Simulation summary

We ran LDA on ZrHf$_5$N$_6$ (P2/m) ([010] axis strained uniaxially by -1%) and found that its calculated band gap is 0.00 eV. We ran r²SCAN+rVV10 on ZnPt (Pm-3m) and found that its calculated band gap is 0.00 eV. When Heusler FeCo2In (Fm-3m) (-1.5% biaxial strain in the (001) plane) is calculated with PBEsol, the calculated band gap is 0.00 eV. We ran HSE06 on KCrAs2S7 (C2) and found that its calculated band gap is 2.11 eV. We ran GW (G₀W₀@PBE) on BiScO$_3$ (R3c) and found that its calculated band gap is 4.05 eV. When a sheet of Sn$_2$TiS$_6$ (in-plane strain: +1.5%, biaxial) is calculated with PBE, the calculated band gap is 0.64 eV. We ran HSE03 on 1T-hafnium(IV) selenide (P-3m1) ((0001)-plane biaxial strain: -3%) (remark: doubtful: the step to a band edge, which was taken from another method's bands, may not hold here) and found that its calculated band gap is 0.22 eV. When HfSe2 (P-3m1) is measured, the band gap is 1.13 eV (n-type). We ran HSE06 on HgCd$_2$F$_6$ (C2/c) and found that its calculated band gap is 4.05 eV. When ordered Sn$_{0.25}$Ge$_{0.75}$Se$_{0.5}$S$_{0.5}$ (Pm) ((001)-plane biaxial strain: +1.5%) is calculated with rev-vdW-DF2, the calculated band gap is 1.00 eV. When rock-salt calcium monoselenide (Fm-3m) is calculated with GW (G₀W₀@PBE), the calculated band gap is 3.77 eV. Measurements on it find a band gap of 3.85 eV (NaCl type, single crystal, 2 K, indirect, X conduction band to Γ valence band). We ran HSE06@PBE on cubic BZO ([111] axis strained uniaxially by +1.2%) and found that its calculated band gap is 4.98 eV. Experiment gives unstrained BaZrO3 (cubic perovskite, Pm-3m) a band gap of 4.8 eV (powder, UV-visible spectroscopy). We ran LDA on KRbS$_3$ (Cmc2$_1$) (uniaxial ε_[001] = +3%, ε$_⊥$ = 0) and found that its calculated band gap is 1.12 eV.